LDA gives TaWSe3S (Pm, No. 6) (ε_biax = -1.5% in the (001) plane) a calculated energy gap of 0.0 eV.
HSE06 gives ordered Ga0.25Al0.75Sb0.75As0.25 (Pmm2, No. 25) a calculated energy gap of 1.2 eV.
r²SCAN+SOC gives V2CrFe (Fm-3m, No. 225) a calculated energy gap of 0.0 eV.
HSE06 gives LiRh (P-6m2) a calculated energy gap of 0.0 eV. In experiments on LiRh (P-6m2), the band gap is 0 eV (a metal, no gap).
HSE06 predicts that Cd2ZnS3 (P63mc, No. 186) has a calculated energy gap of 2.4 eV.
PBEsol predicts that ordered KI0.25Cl0.25Br0.5 (I-4, No. 82) has a calculated energy gap of 4.0 eV.
AM05 gives Cu2As (Fm-3m) a calculated energy gap of 0.0 eV.
HSE06 predicts that In5P2Bi3 (I-4m2, No. 119) has a calculated energy gap of 0.0 eV.